Hf5CN4 (space group R-3m), -2.4% (0001) biaxial strain | PBE | lattice constant a 3.147 Å | lattice constant c 40.22 Å | density 13.87 g/cm³ | mean distance to the nearest neighbour 2.247 Å | shortest distance from Hf to its first shell of neighbours 2.244 Å | longest distance from Hf to its first shell of neighbours 2.295 Å
Ca3Hf3Al2C2 (space group P-4m2) | RPBE | calculated band gap 0.00 eV
FeO (space group Fm-3m), +1% biaxial strain in the (001) plane | PBEsol | density of states within about 0.2 eV of the Fermi level 0.663 states/eV per atom | mean Fermi velocity 3.097 10⁵ m/s | spin polarisation near the Fermi level -93.60 % | largest spin moment on one atom 3.605 μB | energy relative to the unstrained cell 1.645 meV/atom | mean in-plane stress, positive in tension 2.871 GPa; vs lab value: FeO (Fm-3m): ordered moment 4.03 μB (for Fe, for the composition Fe₀.₉₉O, at 8 K, by neutron diffraction, on a powder)
ScInGa2O6 (space group R3) | PBE | lattice constant a 5.253 Å | lattice constant c 14.22 Å | density 5.794 g/cm³ | mean distance to the nearest neighbour 2.001 Å | shortest distance from Sc to its first shell of neighbours 2.067 Å | longest distance from Sc to its first shell of neighbours 2.223 Å